DFT results

TiGa3 (space group Pm-3m)
functional: PBEsol
mean atomic volume: 15.2 A^3/atom
observed: TiGa3 (I4/mmm): volume 15.75 Å³/atom (diffraction)

TiPt2CoGe2 (space group P-6m2)
functional: r2SCAN
remark: doubtful
mean atomic volume: 14.7 A^3/atom

WTa₅Al₂ (space group P-4m2)
functional: rMS-RPBEl
mean atomic volume: 16.9 A^3/atom

rock-salt GaN (space group Fm-3m)
functional: PBEsol
mean atomic volume: 9.4 A^3/atom
observed: GaN (P63mc): volume 11.52 Å³/atom (diffraction)

In4NP2As (space group Pm), -2% biaxial strain in the (100) plane
functional: PBEsol
mean atomic volume: 22.5 A^3/atom

PtPdSn₄ (space group P4/mmm)
functional: r2SCAN
mean atomic volume: 22.8 A^3/atom

ε-TeI₄, biaxially strained by -1.2% in the (001) plane
functional: rev-vdW-DF2
mean atomic volume: 41.0 A^3/atom

Pb2SnHf3O9 (space group Cmmm)
functional: LDA
mean atomic volume: 13.5 A^3/atom

Ta₅Nb₄ (space group I4/mmm)
functional: PBEsol
mean atomic volume: 17.6 A^3/atom

Mg₃Ga₂O₆ (space group R3m)
functional: SevenNet-l3i5 (machine-learned potential)
mean atomic volume: 11.5 A^3/atom

In₂Ga₅Bi₇ (space group R3m)
functional: r2SCAN
mean atomic volume: 33.9 A^3/atom

ordered Mo₁.₅W₁.₅Sn (space group R-3)
functional: SevenNet-l3i5 (machine-learned potential)
mean atomic volume: 17.0 A^3/atom

ScAgCd₂ (space group Fm-3m)
functional: r2SCAN
mean atomic volume: 19.8 A^3/atom

ordered Mg₀.₅Zn₀.₂₅Cd₀.₂₅O (space group C2/m)
functional: SevenNet-0 (machine-learned potential)
mean atomic volume: 10.8 A^3/atom

AgIn2Cl7 (space group R-3m)
functional: r2SCAN
mean atomic volume: 24.0 A^3/atom

La4As2SSe2 (space group C2/m), -2% uniaxial strain along [010]
functional: r2SCAN
mean atomic volume: 28.7 A^3/atom